Simulation summary

- TlAlAs2 (P4/mmm, #123), under 3 GPa: revPBE calculated energy band gap 0.0 eV
- potassium hexafluoropalladate(IV) (Fm-3m, #225): HSE06@PBE calculated energy band gap 4.4 eV
- In5PAs4 (I-4m2), +3% uniaxial strain along [110], other dimensions held: HSE06 calculated energy band gap 0.3 eV
- high tridymite (silicon dioxide), +1.6% strain along the [0001] axis, no transverse cell relaxation: HSE06@PBE calculated energy band gap 7.1 eV [measured: unstrained SiO2 (amorphous, fused silica): band gap 9.0 eV (298 K)]
- Na2SnPbI6 (P4/mmm, #123), under 1.5 GPa: PBE0@PBE calculated energy band gap 1.2 eV
- Sn2Si4C3Ge3 (Cm, #8): PBEsol calculated energy band gap 0.0 eV
- Li2Ga2SeTe3 (Fmm2), at 4.5 GPa: r2SCAN calculated energy band gap 0.3 eV
- indium(II) telluride (C2/m, #12): r²SCAN+D3(BJ) calculated energy band gap 0.4 eV [measured: InTe (I4/mcm): band gap 0.22 eV (polycrystal, optical absorption)]
- Y3Sc2GaN6 (P3m1), +1.6% biaxial strain in the (11-20) plane: HSE06 calculated energy band gap 1.2 eV
- CrB-type calcium monosilicide, under 8 GPa: PBE calculated energy band gap 0.0 eV
- SrAl2HfO6 (R32, #155): PBE calculated energy band gap 3.9 eV
- FeWSn2 (P21): PBEsol calculated energy band gap 0.0 eV